Calculated properties

When CoZn2MnSe4 (P-42m) is calculated with TM, the highest spin magnetic moment among all atomic sites is 4.138 μB. We ran r2SCAN on Sb2OSeS (P1) and found that its enthalpy of formation is -0.66 eV atom⁻¹. When CoTaGe (P4/nmm) ([001] axis strained uniaxially by +0.75%) is calculated with SevenNet-l3i5 (machine-learned potential), the E_strained − E_unstrained is 0.397 meV/atom and the uniaxial stress σ (positive in tension) is 1.190 GPa. We ran PBEsol on HfNi2Ge2 (I4/mmm) and found that its resistivity ρ at 300 K is 19.0 μΩ·cm. We ran r2SCAN on delafossite AgInO2 (R-3m) (-1.2% uniaxial strain along [1-100]) (remark: without LO-TO splitting) and found that its highest optical phonon frequency at Γ is 614 cm^-1. As measured, unstrained AgInO2 (3-layer polytype, R-3m) has a highest zone-centre phonon of 614 cm⁻¹ (powder, Raman). We ran r2SCAN on FeMn3 (Pm-3m) and found that its density ρ is 8.884 g/cc, its mean NN distance is 2.443 Å, its lattice parameter a is 3.455 Å, its average distance from Fe to its 12 nearest neighbors is 2.443 Å and its average distance from Mn to its 12 nearest neighbors is 2.443 Å. When Al2GaInN4 (R-3m) (pressure: 10 GPa) is calculated with r2SCAN, the lattice parameter a is 2.960 Å, the cell parameter along the c axis is 29.30 Å, the density ρ is 6.598 g/cc, the mean NN distance is 2.068 Å, the d_min(Al–first shell) is 2.028 Å and the maximum first-shell bond length around aluminum is 2.045 Å. We ran SCAN+rVV10 on SnInSb (P3m1) (in the AuSnSb lattice) and found that its N(E) within ~0.2 eV of E_F is 0.392 states/eV per atom. When MgSiO3 (R32) is calculated with PBEsol, the lowest zone-centre optic mode frequency (negative when imaginary) is 220.6 cm^-1, the one-third of the trace of the high-frequency dielectric tensor is 3.263, the orientation-averaged linear thermal expansion coefficient α_L(300 K) is 6.541 ×10⁻⁶ K⁻¹, the linear thermal expansivity normal to the c-axis at 300 K is 7.077 ×10⁻⁶ K⁻¹, the linear expansion coefficient α_∥c at 300 K is 5.468 ×10⁻⁶ K⁻¹ and the Grüneisen coefficient at a temperature of 300 K is 1.376. When MgSiO3 (Pbca) is measured, the electronic permittivity is 2.66 (along c, 60 K, polarised infrared reflectance), the linear thermal expansion coefficient is 10.7 10⁻⁶/K (293 to 1094 K, powder X-ray diffraction), the linear thermal expansion coefficient is 9.6 10⁻⁶/K (along c, 293 K, diffraction) and the Grüneisen parameter is 1.05 (single crystal, 295 K). When MgSiO3 (orthoenstatite, Pbca) is measured, the linear thermal expansion coefficient is 12 10⁻⁶/K (mean up to 1000 C, approximate). When CuAcSeO6 (P312) is calculated with r2SCANh, the highest spin magnetic moment among all atomic sites is 0.992 μB. When GaPt2TiSr (I-4m2) (biaxial ε_∥ = -1.5%, (001) plane) is calculated with r2SCAN-L, the N(E) within ~0.2 eV of E_F is 0.992 states/eV per atom, the E_strained − E_unstrained is 3.940 meV/atom and the mean in-plane stress (negative in compression) is -1.768 GPa. When Sn2IrCo3Sc6 (I4mm) is calculated with PBEsol, the density ρ is 6.961 g/cc, the mean NN distance is 2.747 Å, the lattice parameter a is 4.368 Å, the cell parameter along the c axis is 21.91 Å, the average distance from Ir to its 13 nearest neighbors is 2.870 Å and the average distance from Co to its 13 nearest neighbors is 2.853 Å.